Simulation summary

Compound, Space group, Case, Theory, Remark, Result, measured
La3Ga3Al2HfO14, P321, -, r²SCAN, -, shear modulus 52 GPa; Young's modulus 137 GPa, -
orthorhombic OsZr5Te3, Pnma, -, r²SCAN, -, density 6.89 g/cm³; energy above competing phases 141 meV/atom; cohesive energy 5.54 eV/atom; states at Fermi level 0.57 per eV per atom, -
orthorhombic La2SiO4Te, Pbcm, -, a fit to the RPA's screening (on r2SCAN's bands), -, inverse range of the screening 1.33 Å⁻¹, -
Tl2S3, P3m1, (11-20) surface, r²SCAN, -, surface energy 0.3 J/m2, -
VMo3C3, Pm-3m, (100) surface, "learned potential, on a structure that it relaxed and DFT didn't", -, "adsorption energy of H by a learned potential, on a structure that it relaxed and DFT didn't -0.75 eV; adsorption energy of OH by a learned potential, on a structure that it relaxed and DFT didn't -0.50 eV; adsorption energy of H less that of OH by a learned potential, on a structure that it relaxed and DFT didn't -0.25 eV", -
orthorhombic MgHo2GeO6, Pca21, -, HSE, 4f levels left out, calculated least direct gap 4.96 eV, -
tetragonal MgYLaO4, I4mm, -, HSEsol, -, volume 13 Å³/atom, -
rhombohedral Al2Ni2NaGe2SbO12, R3, -, r2SCAN+U, -, volume 10 Å³/atom, -
Sr2CoMnSi2O10, P21, -, r²SCAN, -, net moment 0.0 μB/atom, -
monoclinic LiGeTaO5, P21/c, -, r²SCAN, -, volume 13 Å³/atom, "volume 12.50 Å³/atom (173 K, diffraction)"
monoclinic Sn2Hf2Sr6Ba2O14SeS, C2, -, r²SCAN, -, calculated band gap 3.6 eV, -
tetragonal Al2RuMg, P4/mmm, -, r²SCAN, -, net moment 0.0 μB/atom, -